DFT results

As4P3Br3, sheet; MS2 (remark: doubtful); ionization potential (IP) 5.6 eV
Ga2CS (R3m), (11-20) surface, 3.5 Å film; GGA-PBE; electron affinity (EA) 3.9 eV
Ba2N (dibarium nitride) (R-3m), (11-20) slab, thickness t = 11.8 Å; GGA-PBEsol; density of states within about 0.2 eV of the Fermi energy 0.407 states/eV per atom
zinc blende cadmium(II) selenide (F-43m), (110) slab, thickness t = 8.8 Å; revPBE; ionization potential (IP) 5.7 eV; vs measured: CdSe (phase not stated): ionisation energy = 6.62 eV (single crystal, (110) face, 1x1 surface)
S (P3121); MACE-MPA-0+D3(BJ) (machine-learned potential) (remark: doubtful: it relaxed to a cell whose proportions differ from the given one's by over 8%); volume per atom 27 Å3/atom; vs measured: S (Fddd): volume = 25.52 Å³/atom (diffraction)
Ba3SrS4 (Pm-3m); GGA-PBE; highest Γ-point phonon frequency of the simulation cell 185.9 cm-1; formation energy referenced to the Fm-3m phases of SrS and BaS 23.27 meV/atom
MgZrN2 (R-3m), (11-20) surface, 9.7 Å film; GGA-PBE; calculated direct gap Eg,dir 1.497 eV
AgAl5 (P2/m), (001) surface, 13.9 Å film; r²SCAN; density of states within about 0.2 eV of the Fermi energy 0.405 states/eV per atom
zinc blende silver(I) bromide; AM05; speed of sound (longitudinal, polycrystalline) 2.708 km/s; transverse elastic wave velocity in the polycrystal 0.896 km/s; Debye temperature ΘD from the average sound velocity 97.45 K; vs measured: AgBr (Fm-3m): longitudinal speed of sound = 3.06 km/s (low temperature, LA phonon velocity near zone centre), Debye temperature = 150 K
Ge3C5 (P-43m); GFN1-xTB (tight binding); B0 215 GPa
Ba3P4 (Fdd2), (010) surface, 18.3 Å film; r²SCAN; ⟨dNN⟩ 2.650 angstrom; height difference between the highest and lowest nuclei in the film 16.71 angstrom; minimum nearest-neighbour distance 2.220 angstrom
In2PAs (P-4m2), Pb substituting for In, 6.25% Pb; GGA-PBEsol; lattice parameter a 4.249 angstrom; unit-cell parameter c 6.012 angstrom; ⟨d⟩ from the doped site to its 4 NNs 2.729 angstrom; change in average atomic volume 1.556 %